Computed values

Crystal	Space group	Case	Functional	Isotropic aggregate V$_{S}$ [km/s]	Debye temperature from elastic wave velocities [K]	experiment
ordered In$_{1.5}$Al$_{0.5}$O$_{3}$	R32	R3 atomic arrangement with 38% mixed pairs	MACE-MPA-0 (machine-learned potential)	3.368	490.1	-
Ga$_{3}$P$_{2}$As	Imm2	-	DFT (PBEsol)	3.298	395.2	-
zinc-blende CuCl	F-43m	started as zinc blende	PBEsol+D3(BJ)	1.108	142.7	transverse speed of sound = 1.456 km/s (zincblende, Hill average from single-crystal stiffnesses, ultrasonic pulse), Debye temperature = 179.3 K (calorimetric, heat capacity at 2-16 K extrapolated to 0 K)
AlN	P6$_{3}$/mmc	-	PBE+D3(BJ)	6.954	1124	AlN (P63mc): transverse speed of sound = 6.396 km/s (single crystal, average of measured single-crystal elastic constants); AlN (wurtzite, P63mc): Debye temperature = 1150 K